Computed values

HSE06+D3 predicts that α-NaOH has a net magnetization of 0.00 μ_B/atom.

HSE06 gives Ta2Sr3O8 in Pm a calculated band gap of 4.97 eV.

r²SCAN+rVV10 predicts that TiSnS2 in R-3m has a width of the energy window where the principal components of Re ε differ in sign of 0.28 eV, a C* value in CIELAB colour space of 9, a L* colour parameter of 79, an a* (redness/greenness) of -3, a colour coordinate b* of 9 and a minimum ħω_p over polarizations of 3.66 eV.

r²SCAN, with a core hole gives La2NiAuSn2 in P3m1 (element: Ni) an average Ni 2p3/2 binding energy (core-hole method) of 851.61 eV and a range of Ni 2p3/2 core-level binding energies across sites of 0.00 eV.

r²SCAN+rVV10 gives Ba2TlI5 in I4/mcm a cell volume per atom of 41.5 Å³/atom.

r²SCAN gives LaPbSbTe4 in P2/m a net magnetization of 0.00 μ_B/atom.

r²SCAN+rVV10 gives δ-AlO2H in Pmn21 a cell volume per atom of 7.0 Å³/atom. In the lab, it shows a volume of 7.05 Å³/atom (diffraction).

r²SCAN+rVV10 predicts that MnBr3 in P-31m has a largest atomic magnetic moment of 3.91 Bohr magnetons, a magnetisation μ_0M of 0.43 T, an abs(P(E_F)) of 100 % and a lowest energy among non-FM spin configurations, referenced to FM of 4 meV per magnetic atom.